[DFT-LDA] Fe4ZnGa3Al4 (Imm2) (remark: doubtful: it includes the strain energy of another functional's geometry): formation energy from the elements = -0.25 eV atom⁻¹
[HSE06 hybrid DFT] IrGa (P6_3/mmc) (remark: doubtful: it includes the strain energy of another functional's geometry): formation energy from the elements = -0.28 eV atom⁻¹; vs observed: IrGa (Pm-3m): formation enthalpy = -86.6 kJ/mol (298 K, direct synthesis calorimetry)
[DFT-LDA] SrNi2Al (R-3m): formation energy from the elements = -0.36 eV atom⁻¹
[r2SCAN+D3(BJ)] Sr4GeTeI2 (P2/m) (remark: doubtful: it includes the strain energy of another functional's geometry): formation energy from the elements = -1.62 eV atom⁻¹
[r2SCAN meta-GGA] ScMoN3 (Pmc21): formation energy from the elements = -0.95 eV atom⁻¹
[RPA@PBEsol] TiPtAl2 (Fm-3m) (remark: doubtful: it includes the strain energy of another functional's geometry): formation energy from the elements = -0.60 eV atom⁻¹
[HSE06 hybrid DFT] LiZrRuAs (F-43m): formation energy from the elements = -0.79 eV atom⁻¹
[SOGGA] Sr2PdPtSb2 (Pc): formation energy from the elements = -0.88 eV atom⁻¹
[RPA@r2SCAN] IrB4 (R-3m): formation energy from the elements = 0.13 eV atom⁻¹
[r2SCAN meta-GGA] In2SbBi (I-42d): formation energy from the elements = -0.16 eV atom⁻¹
[r2SCAN+SOC] TaV2W2Mo (Amm2): formation energy from the elements = -0.07 eV atom⁻¹
[r2SCAN+SOC] PdIrGeSi (P4mm): formation energy from the elements = -0.18 eV atom⁻¹